DFT results

NiCuTe (F-43m), -2% biaxial strain in the (001) plane | HISS+SOC | DOS near EF (about ±0.2 eV): 0.358 states/eV per atom | mean Fermi speed: 8.173 10⁵ m/s | E_strain: 3.099 meV per atom | mean biaxial stress (tension positive): -1.539 GPa
L12 Ni3Pd | DFT-HSE06 | formation energy: -0.17 eV per atom
trigonal CdHg3Zn4S8 (P3m1, No. 156) | PET-OMat-S+D3(BJ) (machine-learned potential) | arithmetic mean of the Voigt and Reuss shear moduli: 21.71 GPa | Young's modulus (Voigt–Reuss–Hill average): 58.49 GPa | C11: 88.57 GPa | C12: 49.39 GPa | C13: 45.29 GPa | C33: 120.1 GPa
epsilon1-tricopper germanide (Pmmn, No. 59), under uniaxial strain of -1% in the [001] direction | DFT-r2SCAN | calculated band-gap energy: 0.00 eV
MoNi (Pmma) | DFT-r2SCAN | volumetric mass density: 9.971 g/cm^3 | nearest-neighbor distance averaged over all atoms: 2.581 Å | unit cell dimension a: 4.251 Å | cell length b: 2.604 Å | c-axis length: 4.653 Å | mean Ni-site bond distance (CN = 12): 2.623 Å
HgSnF6 (R-3), on the lattice of HgPbF6 | DFT (LDA) | calculated band-gap energy: 2.29 eV
monoclinic silicon(IV) oxide (P21/c, No. 14), -2.4% equibiaxial strain in (001), other strain components zero | optPBE-vdW | calculated minimum direct energy gap: 5.682 eV [lab value: unstrained SiO2 (P42/mnm): optical gap = 8.75 eV (single crystal, 290 K, optical absorption threshold)]
CsAuMnTe2 (Cmme) | DFT-r2SCAN (remark: not the ground state) | formation energy: -0.75 eV per atom